DFT results

In experiments on unstrained GeS (orthorhombic layered, Pnma), the band gap is 1.69 eV (80 K, optical absorption). We ran DFT-r2SCAN on germanium monosulfide in Fm-3m (on the lattice of GeSe) and found that its calculated VBM–CBM gap is 0.36 eV.

We ran DFT-PBEsol on Mg2Zn2STe3 in Pm and found that its hole effective mass (harmonic mean over directions) is 0.298 m_e.

When MoFe₂Al in Fm-3m (on the lattice of CrFe2Al) is calculated with DFT-PBE, the total magnetic moment per atom is 0.17 μB per atom.

When Hf₄ZrC₂N₃ in Imm2 (-1% biaxial strain in the (001) plane) is calculated with DFT-PBE, the atomic volume is 12.0 Å^3/atom.

We ran RPBE on Ti₃Pd₄NiSi₈ in Pm and found that its near-Fermi-level density of states (DOS, window half-width ≈ 0.4 eV) is 0.434 states/eV per atom.

When TiMoS₄ in P-6m2 is calculated with DFT (LDA), the lowest optical-branch frequency at the BZ center (negative for an imaginary mode) is 36.61 cm^-1.

When ScAgO₃ in Pm-3m (on the lattice of LaAgO3) is calculated with PW91 (remark: doubtful), the near-Fermi-level density of states (DOS, window half-width ≈ 0.2 eV) is 0.281 states/eV per atom.

When a sheet of titanium ditelluride is calculated with PET-MAD-S 1.6 (machine-learned potential), the lowest optical-branch frequency at the BZ center (negative for an imaginary mode) is 91.40 cm^-1.

When Ti₅TaC₆ in C2/m is calculated with PET-OMat-S (machine-learned potential), the atomic volume is 10.4 Å^3/atom.

We ran DFT-r2SCAN on BaAlGe in P-6m2 (+1.5% biaxial strain in the (0001) plane) and found that its near-Fermi-level density of states (DOS, window half-width ≈ 0.2 eV) is 0.485 states/eV per atom, its average electron speed at the Fermi level is 4.913 10⁵ m/s, its total energy per atom referenced to zero strain is 4.507 meV atom⁻¹ and its mean in-plane normal stress in the tension-positive convention is 1.751 GPa.

When RhCoPt₂ in C2/m (+2% uniaxial strain along [001], other dimensions held) is calculated with DFT-PBEsol, the total magnetic moment per atom is 0.77 μB per atom.

We ran DFT (LDA) on SnPbO2 in Cmc21 (remark: doubtful) and found that its electron effective mass is 0.27 m_e.

When gamma-TaNO (+1.6% biaxial strain in the (001) plane, other dimensions held) is calculated with DFT-r2SCAN (remark: doubtful), the hole effective mass (harmonic mean over directions) is 1.324 m_e.

We ran DFT-PBEsol on BaSrNBr in R3m and found that its lowest optical-branch frequency at the BZ center (negative for an imaginary mode) is 68.35 cm^-1, its average high-frequency dielectric constant is 5.544 and its isotropically averaged refractive index n(λ → ∞) is 2.354.

When MoSn₂ in P6₂22 (-0.8% biaxial strain in the (0001) plane) is calculated with DFT-PBE, the calculated smallest direct gap is 0.366 eV.

When CsCl-type TaW is calculated with DFT-PBEsol, the formation enthalpy is -0.10 eV atom⁻¹.

We ran DFT (LDA) on TiMoSTe₃ in P3m1 (-2.25% uniaxial strain along [0001]) and found that its total energy per atom referenced to zero strain is 1.935 meV atom⁻¹ and its tension-positive uniaxial stress is -1.160 GPa.

When a sheet of HfSeTe is calculated with DFT-PBEsol (remark: doubtful), the WF is 4.78 eV.

In the lab, Na3Bi (P63/mmc) shows a density of 3.7 g/cm³ and a = 5.448, c = 9.655 Å (Na3As type). We ran DFT-r2SCAN on hexagonal Na3Bi in P63/mmc and found that its density is 3.940 g cm⁻³, its average nearest-neighbor distance is 3.192 angstrom, its a is 6.951 angstrom, its lattice parameter c is 5.600 angstrom and its average nearest-neighbor distance at the 12-coordinate Na site is 3.481 angstrom.

Experiment gives NbN (Fm-3m) a shear modulus of 165 GPa (Voigt average of elastic constants measured by neutron scattering), a Young's modulus of 360 GPa (cubic, 298 K), a C11 of 608 GPa (295 K, neutron scattering), a C12 of 134 GPa (295 K, neutron scattering) and a C44 of 117 GPa (295 K, neutron scattering). When cubic niobium nitride is calculated with DFT-r2SCAN, the near-Fermi-level density of states (DOS, window half-width ≈ 0.2 eV) is 0.504 states/eV per atom, the isotropic shear modulus μ (Hill approximation) is 114.9 GPa, the Hill-averaged Young's modulus is 308.1 GPa, the elastic stiffness constant C11 is 648.5 GPa, the elastic stiffness constant C12 is 157.2 GPa and the elastic stiffness constant C44 is 65.29 GPa.

When ordered Cd₀.₂Zn₀.₈S in P3m1 (+1% biaxial strain in the (0001) plane) is calculated with SevenNet-l3i5+D3(BJ) (machine-learned potential), the atomic volume is 20.8 Å^3/atom.

We ran DFT-PBE on Ga3AlO6 in R3 (-3% biaxial strain in the (0001) plane) and found that its electron effective mass is 0.28 m_e.

We ran MACE-MPA-0 (machine-learned potential) on CuAu-ordered GaP₀.₅As₀.₅ in P-4m2 (-0.8% biaxial strain in the (001) plane) and found that its total energy per atom referenced to zero strain is 1.059 meV atom⁻¹ and its mean in-plane normal stress in the tension-positive convention is -0.959 GPa.

We ran DFT-PBEsol on ordered In₀.₈Al₀.₂N in C2/m and found that its electron effective mass is 0.11 m_e.

When AlB5N6 in P-62m is calculated with GFN1-xTB (tight binding), the atomic volume is 10.2 Å^3/atom.

We ran DFT-PBEsol on TiTa₈AlC₆ in P-6m2 (+1.2% biaxial strain in the (0001) plane) and found that its near-Fermi-level density of states (DOS, window half-width ≈ 0.4 eV) is 0.467 states/eV per atom, its DOS spin polarization near EF is 2.55 %, its highest spin moment of any atom is 0.199 μ_B, its total energy per atom referenced to zero strain is 6.002 meV atom⁻¹ and its mean in-plane normal stress in the tension-positive convention is 6.071 GPa.

We ran GW (G₀W₀@LDA) on beryllium carbide in Fm-3m (+2.4% biaxial strain in the (110) plane, other dimensions held) and found that its calculated smallest direct gap is 4.944 eV.

We ran DFT-PBEsol on antifluorite sodium selenide and found that its electron effective mass is 0.23 m_e.

We ran DFT-r2SCAN on HfZrN2 in P-6m2 (P-6m2 order with 50% unlike pairs) and found that its near-Fermi-level density of states (DOS, window half-width ≈ 0.4 eV) is 0.233 states/eV per atom.

When LiInO2 in P4/mmm is calculated with vdW-DF2 (remark: without LO-TO splitting), the maximum zone-center phonon frequency (no LO-TO splitting) is 554 cm^-1.

We ran r2SCAN+D3(BJ) on Mo₃ReS₅Se₃ in P3m1 (+1.2% uniaxial strain along [11-20]) and found that its near-Fermi-level density of states (DOS, window half-width ≈ 0.4 eV) is 0.291 states/eV per atom, its total energy per atom referenced to zero strain is 1.227 meV atom⁻¹ and its tension-positive uniaxial stress is 1.695 GPa.

We ran PW91 on PtNi₃Al₄ in P4/mmm and found that its near-Fermi-level density of states (DOS, window half-width ≈ 0.2 eV) is 0.393 states/eV per atom.